DFT-PBE run on HfSnSi2O8 (I-4m2), -1% biaxial strain in the (110) plane finished: computed Eg^dir = 2.875 eV
rVV10 run on In8TeSSe6 (P3m1) finished: mean atomic volume = 31.2 Å³ per atom
PET-OMAD-S (machine-learned potential) run on MoRu (P4/mmm) (remark: without LO-TO splitting) finished: highest optical phonon frequency at Γ = 220 cm-1
PET-OMat-S (machine-learned potential) run on CrPt2CoO4 (P-1) finished: mean atomic volume = 11.1 Å³ per atom
DFT-PBE run on NiCuIn (P3m1) finished: mean atomic volume = 14.7 Å³ per atom
DFT (LDA) run on WMoSe4 (P-6m2) finished: computed band gap Eg = 0.77 eV; vs lab value: Mo0.5W0.5Se2 (monolayer, P63/mmc): optical gap = 1.65 eV (monolayer, 12 K, photoluminescence)
PET-OMAD-S (machine-learned potential) run on WTiO4 (Cmmm), +2.25% uniaxial strain along [001], other dimensions held finished: ΔE vs. the undeformed cell = 6.460 meV atom⁻¹, σ (uniaxial, tension positive) = 8.311 GPa
DFT-PBEsol run on Ga3AlN2As2 (Cmm2), -1% biaxial strain in the (001) plane finished: lattice constant a = 7.042 Å, unit-cell parameter b = 7.117 Å, c-axis length = 5.135 Å, density = 5.342 g/cc, average nearest-neighbour interatomic distance = 2.094 Å, minimum distance from Ga to its nearest neighbors = 2.054 Å
DFT (r2SCAN) run on WTi (P21/m) finished: computed band gap Eg = 0.00 eV
optB88-vdW run on Ag5CuSn2 (Pmm2), +6.75% shear strain between [010] and [100] finished: DOS within ~0.2 eV of EF = 0.293 states/eV per atom
rSCAN run on WAsBr (P-6m2) (remark: doubtful: it includes the strain energy of another functional's geometry) finished: formation energy per atom = 0.22 eV/atom
WC run on Li2NaPb (Fm-3m) finished: computed band gap Eg = 0.00 eV
DFT-PBEsol run on GdPt4In (F-43m), +0.75% biaxial strain in the (001) plane finished: mean atomic volume = 18.1 Å³ per atom
MACE-MPA-0 (machine-learned potential) run on Mg2Zn3O5 (R3m), -1% biaxial strain in the (10-10) plane finished: mean atomic volume = 12.2 Å³ per atom
DFT (LDA) run on MnBi2Te4 (R-3m) finished: maximum site-projected spin moment = 4.356 μ_B; vs lab value: ordered moment = 4.04 μB (for Mn, 10 K, neutron powder diffraction)
optB88-vdW run on SnS2 (I-42d) finished: computed band gap Eg = 1.52 eV; vs lab value: SnS2 (2H, P-3m1): band gap = 2.2 eV (indirect)
PBE+D3(BJ) run on VPtS2Se2 (C2/m) finished: density = 6.895 g/cc, average nearest-neighbour interatomic distance = 2.430 Å, lattice constant a = 12.16 Å, unit-cell parameter b = 3.464 Å, c-axis length = 6.153 Å, conventional unit cell angle β = 119.5 degrees
DFT-PBEsol run on SbRhS4, sheet finished: ionisation energy = 5.73 eV
DFT (LDA) run on CaSeO4 (P6222) finished: mean atomic volume = 15.8 Å³ per atom
PET-OMAD-S+D3(BJ) (machine-learned potential) run on Sr2SnTiO6 (Fm-3m), -1.2% uniaxial strain along [110] finished: mean atomic volume = 12.3 Å³ per atom
rev-vdW-DF2 run on PbSiCSn (P3m1) finished: mean atomic volume = 20.5 Å³ per atom
mBJ run on Al8AsPSb6 (Amm2), +1.8% shear strain between [001] and [100] (remark: doubtful) finished: harmonic average of the effective mass of holes over crystal directions = 0.386 m_e
DFT-PBE run on Si2GeO6 (C222), +2% biaxial strain in the (001) plane, other dimensions held finished: computed Eg^dir = 4.278 eV
DFT (r2SCAN) run on Mo5B6 (Cmmm), on the lattice of Ta5B6 finished: average nearest-neighbour interatomic distance = 2.092 Å, avg. 1NN shell distance (Mo site) = 2.422 Å